First-principles data

Compound  Space group  Functional  Result  observed
Heusler TiNi₂Ga  -  LDA  elastic constant C44 106.2 GPa; Poisson's ratio (Hill average) 0.367; longitudinal speed of sound in a polycrystal 5.903 km/s; transverse speed of sound in a polycrystal 2.706 km/s; elastic Debye temperature 397.5 K  -
PtS  P42/mmc  PET-OMAD-S (machine-learned potential)  elastic constant C44 26.47 GPa; Poisson's ratio (Hill average) 0.399; longitudinal speed of sound in a polycrystal 4.111 km/s; transverse speed of sound in a polycrystal 1.685 km/s; elastic Debye temperature 215.4 K  -
L12 ScAl3  Pm-3m  PBEsol  elastic constant C44 75.77 GPa; Poisson's ratio (Hill average) 0.184; longitudinal speed of sound in a polycrystal 7.830 km/s; transverse speed of sound in a polycrystal 4.871 km/s; elastic Debye temperature 623.0 K  Poisson's ratio = 0.201
PbTiS₃  P4mm  PBEsol  elastic constant C44 10.26 GPa; Poisson's ratio (Hill average) 0.317; longitudinal speed of sound in a polycrystal 3.140 km/s; transverse speed of sound in a polycrystal 1.625 km/s; elastic Debye temperature 190.7 K  -
AuCuSn₂  P3̄m1  PET-MAD-S 1.6 (machine-learned potential)  elastic constant C44 31.04 GPa; Poisson's ratio (Hill average) 0.349; longitudinal speed of sound in a polycrystal 3.460 km/s; transverse speed of sound in a polycrystal 1.665 km/s; elastic Debye temperature 202.9 K  -
Na₂HgI₄  P4̄2m  PBEsol  elastic constant C44 0.32 GPa  -
fcc copper  -  r²SCAN  elastic constant C44 91.84 GPa; Drude plasma energy (mean over directions) 9.262 eV; resistivity times mean free path, ρλ (mean over directions) 6.580 10⁻¹⁶ Ω m²; Poisson's ratio (Hill average) 0.342; longitudinal speed of sound in a polycrystal 5.106 km/s; transverse speed of sound in a polycrystal 2.500 km/s  C44 = 75.4 GPa (at room temperature, by averaging published measurements, on single crystals), plasma energy = 8.88 eV (Drude fit to measured dielectric function), Poisson's ratio = 0.35 (fcc), longitudinal speed of sound = 4759 m/s (293 K), transverse speed of sound = 2260 m/s (mean value)
HgZn₂Se₂Te  P3m1  PET-OMAD-S (machine-learned potential)  elastic constant C44 17.76 GPa; Poisson's ratio (Hill average) 0.331; longitudinal speed of sound in a polycrystal 3.492 km/s; transverse speed of sound in a polycrystal 1.754 km/s; elastic Debye temperature 197.0 K  -